orthorhombic KO₆SbW (Ima2, #46) / r2SCAN+rVV10 / calculated energy gap 3.43 eV
Ba24GeSi7O40 (I-4m2), (100) surface / r²SCAN / surface formation energy 1.02 J m⁻²
tetragonal BiO₂Sm₂ (I4/mmm, #139) / r²SCAN / shear modulus μ 35 GPa / Young's modulus E 91 GPa
Cs5GeAs3 (Pnma), (001) surface / the study of adsorption in HSE06 (starting from r2SCAN's structures) (remark: at this coverage) / hydrogen adsorption energy calculated with the HSE06 hybrid functional 0.41 eV / HSE06 adsorption energy difference ΔE_H* − ΔE_S* 1.79 eV
monoclinic Se₄V₃ (C2/m, #12) / r2SCAN+rVV10 / volume 19.1 A^3/atom; vs observed: volume = 18.24 Å³/atom (diffraction)
monoclinic O₈Ta₂Zn₃ (1 1 0) surface (C2/c, #15) / r2SCAN+rVV10 / E_vac − E_CBM (semilocal DFT) 3.47 eV / ionization energy (IE) calculated with a semilocal XC functional 7.72 eV
monoclinic Co₁₆HgRu₄₇ (Cm, #8) / r²SCAN / maximum atomic magnetic moment μ_max 1.44 μ_B / magnetisation μ_0M 0.00 T / absolute DOS spin polarization at E_F 1 %
rhombohedral aluminium arsenite (R3̄, #148) / HSE06+D3 / calculated energy gap 5.09 eV
monoclinic Ca₂MoO₆Ta (P2₁/m, #11) / r2SCAN+U+rVV10 / mass density 6.19 g cm⁻³ / E_hull (compound itself excluded from the hull) -14 meV/atom
triclinic F₄NaPr (P1, #1) / r2SCAN+rVV10 / formation energy per atom -3.99 eV/atom; vs observed: F4NaPr (alloy, P-6): formation enthalpy = -3.956 eV/atom (298 K, oxide melt solution calorimetry)
rhombohedral NbS₃₂Ti₁₅ (R3̄m, #166) / r2SCANh / formation energy per atom -1.50 eV/atom
Ag40AlSb7S32 (Cm) / r2SCANh / total magnetic moment per atom 0.00 μB per atom